Calculations on YbVO4 (I4_1/amd, #141) with HSE06+D3 yield a spin contribution to the Yb magnetic moment of 0.99 Bohr magnetons.
Calculations on pyrochlore Yb2Ti2O7 with revTPSS yield a spin contribution to the Yb magnetic moment of 0.84 Bohr magnetons. Measurements on it find an ordered moment of 0.87 μB (for Yb, neutron powder diffraction).
Calculations on YbAs (Fm-3m, #225) with BLYP yield a spin contribution to the Yb magnetic moment of 0.00 Bohr magnetons. Experiment gives YbAs (Fm-3m) an ordered moment of 0.85 μB (rock salt, for Yb, earlier experiment).
Calculations on NaYbS2 (R-3m, #166) with optB88-vdW yield a spin contribution to the Yb magnetic moment of 0.49 Bohr magnetons.